At the rVV10 level, Al2SeSBr2 [P-1] (on the lattice of Al2SeSCl2) (remark: without LO-TO splitting) shows a top zone-centre optical mode of 474 cm-1. At the PET-OMat-S (machine-learned potential) level, ordered KZnP0.5As0.5 [P-6m2] shows a lowest optical phonon frequency at Γ (imaginary shown as negative) of 50.10 cm-1, a directionally averaged lattice thermal conductivity κ_L at 300 K of 3.110 W m⁻¹ K⁻¹, a phonon thermal conductivity perpendicular to the c-axis at 300 K of 4.125 W m⁻¹ K⁻¹, a phonon thermal conductivity along the c-axis at 300 K of 1.079 W m⁻¹ K⁻¹ and an orientation-averaged phonon thermal conductivity at 300 K for isotopically pure material of 3.165 W m⁻¹ K⁻¹. At the optB88-vdW level, Na2Ga2O2SSe [Pm] (-1% biaxial strain in the (001) plane) shows a theoretical minimum direct band gap of 2.366 eV. According to PBEsol, Cu3AsSe4 [P-43m] (at 1 GPa) has a V/N of 20.7 Å³ per atom. According to LDA, Mg2Hg3Zn3Te8 [P3m1] (remark: doubtful: it includes the strain energy of another functional's geometry) has a formation energy of -0.37 eV atom⁻¹. At the HISS level, Ba3B2Ti3O12 [P-62m] (-0.8% biaxial strain in the (0001) plane) shows a theoretical minimum direct band gap of 4.964 eV. At the PET-MAD-S 1.6 (machine-learned potential) level, Rb2PdF3Cl [Amm2] shows a formation energy of -2.21 eV atom⁻¹. According to HSE06, ordered BaZn0.75Cd0.25Sn [Imm2] (remark: doubtful: the cell and its end members may not have kept one structure) has a ΔH_mix relative to BaZnSn (P63/mmc) and BaCdSn (P63/mmc) of 4.878 meV/atom. According to r2SCAN-L, NbW3CN3 [Pmm2] has a formation energy of -0.52 eV atom⁻¹. At the PET-OMat-S (machine-learned potential) level, NbRhBi [F-43m] shows a V/N of 21.5 Å³ per atom. At the WC level, ordered CsSrP0.5As0.5 [P4mm] shows a theoretical minimum direct band gap of 1.124 eV. According to MACE-MPA-0 (machine-learned potential), chalcostibite CuSbS2 [Pnma] (-1.6% uniaxial strain along [010]) has a V/N of 21.2 Å³ per atom. When unstrained CuSbS2 (Pnma) is measured, the volume is 20.70 Å³/atom (diffraction). According to PET-OMat-S (machine-learned potential), In5Al2Sb7 [R3m] has a lowest optical phonon frequency at Γ (imaginary shown as negative) of 18.71 cm-1, a directionally averaged lattice thermal conductivity κ_L at 300 K of 8.093 W m⁻¹ K⁻¹, a phonon thermal conductivity perpendicular to the c-axis at 300 K of 8.896 W m⁻¹ K⁻¹, a phonon thermal conductivity along the c-axis at 300 K of 6.486 W m⁻¹ K⁻¹ and an orientation-averaged phonon thermal conductivity at 300 K for isotopically pure material of 8.141 W m⁻¹ K⁻¹. At the vdW-DF-C09 level, barium antimonate [P4/mmm] shows a V/N of 15.0 Å³ per atom. In the lab, BaSb2O6 (P-31m) shows a volume of 15.59 Å³/atom (294 K, diffraction). At the PET-MAD-S 1.6 (machine-learned potential) level, RbLiHfF6 [P312] shows a Hill-averaged shear modulus G_H of 13.18 GPa, a VRH-averaged elastic modulus E of 34.28 GPa, a single-crystal elastic constant C11 of 52.14 GPa, a single-crystal elastic constant C12 of 22.85 GPa, a single-crystal elastic constant C13 of 17.19 GPa and a single-crystal elastic constant C33 of 42.12 GPa. According to HSE06, SrPtMg2Si [I4mm] (remark: doubtful: it includes the strain energy of another functional's geometry) has a formation energy of -0.64 eV atom⁻¹.